Simulation summary

compound  space group  system  functional  remark  result  lab value
In2Sr  Cmcm, no. 63  substitutional yttrium on the strontium site, 1 in 8  DFT (PBE)  -  DOS within ~0.4 eV of E_F 0.256 states/eV per atom  -
AlCu2InO4(11-20)  P-3m1, no. 164  6.2 Å film  DFT (PBE)  -  electron affinity (EA) 4.24 eV  -
Fe2Ni3Ru(110)  P4/mmm, no. 123  7.1 Å film  PET-OMat-S (machine-learned potential)  -  specific surface energy 2.44 J/m^2  -
PdPtSi  I-4m2, no. 119  -  DFT (PBE)  -  enthalpy of formation -0.69 eV per atom  -
rock-salt potassium fluoride  -  -  hybrid DFT (HSE06)  -  calculated energy gap 8.36 eV  band gap 10.8 eV (rock salt, mostly low-temperature values)
rock-salt magnesium monosulfide(001)  Fm-3m, no. 225  10.4 Å film  DFT (r2SCAN)  doubtful: it includes the strain energy of another functional's geometry  specific surface energy 0.51 J/m^2  -
9R elemental lithium  R-3m, no. 166  neutral lithium vacancy (site 1 of 2), 48-atom cell, from the pure elements  DFT (PBE)  doubtful: it includes the strain energy of another functional's geometry  formation enthalpy 0.67 eV  -
NaBiTi2O6 (BNT)  R3, no. 146  neutral titanium vacancy defect (6-fold site), 30-atom cell, from the pure elements  DFT (PBEsol)  doubtful: it includes the strain energy of another functional's geometry  formation enthalpy 13.12 eV  -
fluorite-type titanium(II) hydride(111)  -  15.3 Å film  DFT (r2SCAN)  -  specific surface energy 1.35 J/m^2  -
CdGa2GeN4  I-4, no. 82  substitutional mercury on the cadmium site, under +1.5% of biaxial strain in the (001) plane, 1 in 4  DFT (PBEsol)  -  ΔE_sub 1.22 eV  -
InS  R3m  -  MACE-MPA-0+D3(BJ) (machine-learned potential)  -  volume per atom 27.0 Å^3/atom  InS (Pnnm): volume 23.29 Å³/atom (diffraction)
BC2N  Pmm2  S substituting for B, 1 in 8  DFT (PBEsol)  -  ΔE_sub 9.93 eV  -
SiO2 (silicon(IV) oxide)  -  film with its surfaces parallel to the (100) planes, about 10 Å thick, with S for the outermost O  HSE06@PBE  -  VBM depth below vacuum 5.00 eV  -
rock-salt AgCl  Fm-3m  (001) surface, 8.2 Å film  TPSS  -  VBM depth below vacuum 5.43 eV  AgCl (Fm-3m): ionisation energy 7.55 eV (UPS)
PbSn3O8  Cmmm  (100) surface, 10.2 Å film  PBE+D3  -  calculated energy gap 0.46 eV  -
CInTi2 MAX phase  -  substitutional magnesium on the indium site, 1 in 8  DFT (PBEsol)  -  DOS within ~0.4 eV of E_F 0.422 states/eV per atom  -
Ge2HfPt(100)  Pmn21, no. 31  3.9 Å film  DFT (r2SCAN)  -  work function 4.68 eV  -
hexagonal close-packed zinc metal(0001)  -  9.9 Å film  DFT (PBE)  doubtful  DOS within ~0.2 eV of E_F 0.180 states/eV per atom  -
ordered In0.4Ga0.6Sb(100)  Imm2, no. 44  4.4 Å film  DFT (r2SCAN)  -  ⟨d_NN⟩ 2.654 angstrom; vertical distance between the film's topmost and bottommost nuclei 2.914 angstrom; shortest interatomic contact 2.608 angstrom  -
Cd3Se2Te2Zn  Cmm2, no. 35  -  DFT (PBE)  -  a-axis length 8.886 angstrom; b lattice parameter 8.944 angstrom; c 6.285 angstrom  -
N2TaV(11-20)  P-6m2, no. 187  4.3 Å film  DFT (PBEsol)  -  DOS within ~0.2 eV of E_F 0.670 states/eV per atom; spin polarization around the Fermi energy 16.35 %  -
cubic boron monoarsenide(110)  F-43m, no. 216  5.1 Å film  DFT (LDA)  -  specific surface energy 1.90 J/m^2  -
orthorhombic ZnSb  Pbca  (001) surface, 12.3 Å film  DFT (LDA)  -  electron affinity (EA) 4.59 eV  -
Ag6BiSbSe6  R3, no. 146  -  PET-OMAD-S+D3(BJ) (machine-learned potential)  -  enthalpy of formation -0.06 eV per atom  -
BiGaIIn  P63mc, no. 186  -  DFT (PBE)  -  volume per atom 37.7 Å^3/atom  -
LiFeO2 (lithium iron dioxide)  R-3m, no. 166  (11-20) facet, 5.6 Å film  PET-OMat-S (machine-learned potential)  -  specific surface energy 1.46 J/m^2  -
PtPd3Ge2Si2  Pm  -  WC  doubtful: it includes the strain energy of another functional's geometry  enthalpy of formation -0.56 eV per atom  -
GeBiSbTe4  R3m  -  r2SCAN+rVV10  -  volume per atom 31.8 Å^3/atom  -
Ba4O12Sn2TiZr  I4/mmm, no. 139  -  rigid-ion Morse (force field)  -  volume per atom 13.9 Å^3/atom  -
KLaO6Ti2  P4/mmm, no. 123  substitutional barium on the lanthanum site, 1 in 4  DFT (PBEsol)  doubtful  total spin moment per cell 0.301 μB; max. atomic spin moment m_s 0.020 μB  -
tetragonal AlPt3  P4/mbm, no. 127  substitutional zinc on the platinum site (site 1 of 3), 4.17% Zn  revPBE  -  DOS within ~0.4 eV of E_F 0.458 states/eV per atom  -
CuInSe2  P3m1  neutral Cu-on-In antisite, 36-atom cell  hybrid DFT (HSE06)  -  total spin moment per cell 0.000 μB; max. atomic spin moment m_s 0.072 μB  -